DFT results

At the derived from HSE06, and from the study of self-trapping (r2SCAN, with the carrier's self-interaction removed), with any spin-orbit correction level, monoclinic ordered In0.5Al0.5Cl2 in P21/c, monoclinic shows a calculated band gap, with any spin-orbit shift, less the depth of the self-trapped hole's level of 2.01 eV. According to r2SCAN, cubic Zn3Sn5Ge2P6 in I-43m, cubic has a shear modulus of 41 GPa and a Young's modulus of 103 GPa. According to r2SCAN, monoclinic ordered KGa0.5Al0.5O2 in C2, monoclinic has a density of 2.78 g/cm³, an energy above competing phases of 181 meV/atom and a cohesive energy of 4.67 eV/atom. At the r2SCAN+rVV10 level, monoclinic Hf5Pt2Cu3In3Sn2 in C2, monoclinic shows a volume of 20 Å³ per atom. According to r2SCAN, AcGe2 in P6/mmm has a density of 7.81 g/cm³, an energy above competing phases of 45 meV/atom, a cohesive energy of 4.42 eV/atom and a states at Fermi level of 0.57 per eV per atom. According to r2SCAN+rVV10, cubic Ba in Im-3m, cubic has a volume of 63 Å³ per atom. Experimentally, Ba (Im-3m) has a volume of 63.44 Å³/atom (300 K, diffraction). According to r2SCAN+rVV10, cubic CsAg in Fm-3m, cubic has a bulk modulus of 7 GPa. According to r2SCAN, hexagonal ThZnAsN in P63mc, hexagonal has a volume of 19 Å³ per atom.